Computed values

Formula  Space group  System  Method  Remark  Result  experimental value
monoclinic Nd3Gd(BO3)4  Pm  -  r²SCAN, Reuss's bound at 300 K  -  bulk modulus in the Reuss approximation at T = 300 K from the r2SCAN meta-GGA 114.5 GPa  -
double perovskite barium indium tantalate  -  -  a calculation of effective masses (r²SCAN on HSE06's structure, without spin-orbit coupling)  -  ⟨m_h*⟩ 2.13 m0; electron effective mass for density of states calculations 8.52 m0; electron effective mass in the lightest direction 2.60 m0; maximum directional electron effective mass 2.60 m0; vertical energy gap from the conduction band edge to the next band up 0.20 eV; density of states effective mass of holes m_dh 7.09 m0  -
monoclinic NaRh2NbO6  C2/m  -  DFT-r2SCAN  -  volume per atom 13.4 Å3/atom  -
RbKTe  P4/nmm  -  r²SCAN+rVV10  -  magnetic moment 0.00 μ_B/atom  -
orthorhombic molybdenum diphosphide  Cmc21  -  DFT-r2SCAN  -  intraband plasma energy at the r2SCAN level 2.09 eV; ρ(300 K) for 8 nm × 8 nm wire from r2SCAN 65.8 uOhm cm; r2SCAN electron-phonon resistivity at 77 K in the Ziman approximation 2.71 uOhm cm; phonon-limited (1/ρ)(dρ/dT) at T = 300 K 0.43 % per K; Drude relaxation time at 300 K (r2SCAN) 28.2 fs; ratio of the largest to the smallest principal resistivity calculated with r2SCAN 1.86  -
trigonal Lu2CI2  P-3m1  -  r²SCAN+D4  -  volume per atom 25.6 Å3/atom  -
CaAu2Ge2  I4/mmm  -  DFT-r2SCAN  -  highest zone-centre vibrational wavenumber excluding the longitudinal-optical (LO) shift 246 cm⁻¹; minimum optical vibrational frequency 11 cm⁻¹; vibrational frequency of calcium moving in phase with its own copies 126 cm⁻¹  -
Zr6CuBi2  P-62m  -  DFT-r2SCAN  -  enthalpy of formation -0.37 eV/atom  -
BaSr3H4I4  Pmm2  -  DD-r²SCANH with spin-orbit coupling  -  calculated band gap E_g 4.67 eV  -
orthorhombic K3H  Cmcm  -  r²SCAN+rVV10  -  calculated band gap E_g 0.00 eV  -
monoclinic K3Cu4S4  C2/m  -  r²SCAN+rVV10  -  lowest of the three principal plasma energies 0.15 eV; flat-surface absorptance averaged over the solar spectrum 75 %; −ε′/ε″ (633 nm) 0.00; reflectance at 633 nm 15 %  -
monoclinic HgSb2S4  C2/m  -  r²SCAN+rVV10  -  density ρ 5.03 g cm⁻³; cohesive energy per atom 2.84 eV/atom  -
monoclinic Sr2RhTaO6  P21/c  -  DFT-r2SCAN  -  enthalpy of formation -2.75 eV/atom  -
orthorhombic Cd4PI5  Pmm2  -  r²SCAN+rVV10  -  volume per atom 36.8 Å3/atom  -
Hf2BC  Cmcm  -  DFT-r2SCAN  -  volume per atom 12.8 Å3/atom  -
orthorhombic AgHg3Te3I  Amm2  -  DFT-r2SCAN  -  volume per atom 35.7 Å3/atom  -
beta-copper(I) iodide  P-3m1  spin polarization neglected  r²SCAN+D4  -  volume per atom 26.5 Å3/atom  CuI (F-43m): volume = 29.08 Å³/atom (diffraction)
cubic Cs2TlBiF6  Fm-3m  -  DFT-r2SCAN  without LO-TO splitting  ω_max(Γ) 457 cm⁻¹  -
rhombohedral Sr4SnO6  R-3c  -  DFT-r2SCAN  -  magnetic moment 0.00 μ_B/atom  -
tetragonal RbPtTl  P4/nmm  -  DFT-r2SCAN  -  ω_log (r2SCAN) 4.4 meV; λ⟨ω²⟩ 10 meV²  -
orthorhombic Rb2GeBr2Cl2  Fmm2  -  r²SCAN+rVV10  without LO-TO splitting  ω_max(Γ) 171 cm⁻¹  -
hexagonal Rh6PbAs4  P-6m2  -  PBE with spin-orbit coupling  -  average spin splitting at the Fermi level (PBE) 44 meV  -
orthorhombic K2GeAs2  Ibam  -  r²SCAN+rVV10  -  static dielectric constant κ 10.4  -
orthorhombic Pb4SeBr6  Imm2  -  r²SCAN+rVV10  -  magnetic moment 0.00 μ_B/atom  -